Computed values

Crystal & Symmetry & lab value & Method & Theoretical band gap [eV] \\
\hline
K$_2$TeSe$_2$ & Imm2, orthorhombic & - & hybrid DFT (HSE06) & 1.32 \\
InI & Fm-3m & - & hybrid DFT (HSE06) & 1.53 \\
hafnium monophosphide & Fm-3m, cubic & - & DFT (PBEsol) & 0.00 \\
BiSBr & Pnma & optical gap = 1.96 eV (optical absorption) & r2SCAN+D4 & 2.22 \\
HNO$_3$ & Cmc2$_1$, orthorhombic & - & hybrid DFT (HSE06) & 5.52 \\
ZrSiTe & P4/nmm & - & optB86b-vdW & 0.00 \\
SrGa2N2 & R-3m & - & hybrid DFT (HSE06) & 1.79 \\
rhombohedral cesium triiodogermanate & - & band gap = 1.6 eV & hybrid DFT (HSE06) & 1.09 \\
gallium(III) fluoride & Fd-3m, cubic & GaF3 (rhombohedral, R-3c): band gap = 9.6 eV & TASK & 8.14 \\
zinc(II) chloride & P3$_1$21, trigonal & - & DFT (PBEsol) & 3.94 \\
ZrTiN2I2 & Pmm2 & - & hybrid DFT (HSE06) & 1.31 \\
CsI$_4$ & P2$_1$/c, monoclinic & - & hybrid DFT (HSE06) & 2.47 \\
RbTlTi2O5 & Cm & - & hybrid DFT (HSE06) & 3.82 \\
Ga$_3$Sb$_2$As & Cmc2$_1$, orthorhombic & - & hybrid DFT (HSE06) & 0.95 \\
PdNaCsSb$_2$ & Cmcm, orthorhombic & - & r2SCAN+rVV10 & 0.78 \\
sulfur(IV) chloride & P2/c, monoclinic & - & r2SCAN+rVV10 & 2.68 \\
ZnRbAs & P6$_3$/mmc, hexagonal & - & hybrid DFT (HSE06) & 1.09 \\
AsPSe3 & P3 & - & DFT (r2SCAN) & 1.09 \\
βII-lithium zinc orthosilicate & - & - & hybrid DFT (HSE06) & 5.88 \\
Hg2Sb3I & C2/c & - & hybrid DFT (HSE06) & 1.22 \\
Ba$_2$MgB$_2$O$_6$ & R-3m, rhombohedral & - & DD-r2SCANH with spin-orbit coupling & 8.33 \\
In$_4$AuMg & P4/nbm, tetragonal & - & DFT (r2SCAN) & 0.00 \\
CaMg2Sb2 & P-3m1 & - & hybrid DFT (HSE06) & 1.35 \\
KScTe2 & R-3m & - & hybrid DFT (HSE06) & 1.56 \\